DFT results

Compound & Symmetry & Case & Method & Cell volume per atom [Å3/atom] & expt. \\
\hline
α-tungsten monoboride & I41/amd & +1.5% uniaxial strain along [100] & r2SCAN & 10 & unstrained WB (I41/amd): volume 10.27 Å³/atom (diffraction) \\
CuGeF4 & C2/c & at 6 GPa & MACE-MPA-0 (machine-learned potential) & 12 & - \\
CaPt2As & I-42d & - & HSE06 & 25 & - \\
IrSbTe & P21/c & - & mBEEF & 22 & - \\
VTa2Se4 & C2/m & - & PBEsol & 19 & - \\
C14H18Au2Cl4N2 & C2/m & - & rVV10 & 11 & volume 11.88 Å³/atom (298 K, diffraction) \\
orthorhombic AgCNS & - & +3% biaxial strain in the (001) plane & PBEsol & 20 & unstrained AgCNS (Pnnm): volume 20.16 Å³/atom (diffraction) \\
Ti2NbCo4Ge4 & Immm & +1.5% biaxial strain in the (010) plane & PET-OMAD-S (machine-learned potential) & 14 & - \\
aluminum nitride & Fm-3m & -3% uniaxial strain along [110] & rSCAN & 8 & unstrained AlN (P63mc): volume 10.43 Å³/atom (diffraction) \\
HfZr2CrC4 & C2/m & - & r2SCAN & 12 & - \\
ordered Zn0.75Hg0.25S0.5Se0.5 & R3m & - & Stillinger-Weber (force field) & 23 & - \\
lutetium fluoride & P63/mmc & - & PBEsol & 11 & - \\
Po3P2 & R-3m & - & LDA & 27 & - \\
Ca2TiRh3 & R-3m & +2.4% biaxial strain in the (11-20) plane & PBEsol & 18 & - \\
C20H16Br4FeS8Se8 & P-1 & - & rVV10 & 16 & - \\
Ca4Ag3Ge & R-3m & -1.6% uniaxial strain along [11-20] & SevenNet-l3i5 (machine-learned potential) & 25 & - \\
TaTi3Bi2P2 & P3m1 & - & r2SCAN+rVV10 & 19 & - \\
ordered Si0.2Ge0.8 & R-3m & - & GFN1-xTB (tight binding) & 24 & - \\
beta-silicon nitride & - & - & GFN1-xTB (tight binding) & 11 & volume 10.39 Å³/atom (150 K, diffraction) \\
Pd6AgAuZn4 & I4/mmm & - & r2SCAN & 15 & - \\
AgCu & P4/mmm & - & BEEF-vdW & 16 & - \\
In7P2As4Sb & R3m & - & PBEsol & 28 & - \\
LaCu5 & F-43m & - & OFR2 & 15 & - \\
Bi2GeTe4 & I-4m2 & - & r2SCAN & 34 & Bi2GeTe4 (R-3m): volume 29.61 Å³/atom (diffraction) \\
Ta3Sb2 & R-3m & - & r2SCAN & 21 & - \\
Cr5Se4 & I4/m & - & PBEsol & 15 & - \\
MnPtTe & R3m & - & PET-OMat-S (machine-learned potential) & 21 & - \\
orthorhombic osmium diboride & Pmmn & - & PET-OMat-S (machine-learned potential) & 9 & volume 9.14 Å³/atom (diffraction) \\
CsCl-type yttrium antimonide & Pm-3m & - & rMS-RPBEl & 27 & YSb (Fm-3m): volume 29.28 Å³/atom (diffraction) \\
V2CrFe & Fm-3m & - & HSE06 & 12 & - \\
AgAuNiSb & P3m1 & - & PBEsol & 17 & - \\
Ga2AlN3 & P3m1 & - & PET-OMat-S (machine-learned potential) & 11 & - \\